tetragonal SnZn4Se5 (space group I-4m2, no. 119) | PBEsol | volume: 24.8 Å³/atom
orthorhombic NbGeO4 (space group Cmmm, no. 65) | r2SCAN | volume: 10.6 Å³/atom
tetragonal MgHg2ZnTe4 (space group P-4m2, no. 115), uniaxial strain ε = +1% along [001] | PBEsol | volume: 32.5 Å³/atom
c-titanium disulphide, (110) plane strained biaxially by -2% | LDA | volume: 17.5 Å³/atom [expt.: unstrained TiS2 (C2/m): volume 39.12 Å³/atom (diffraction)]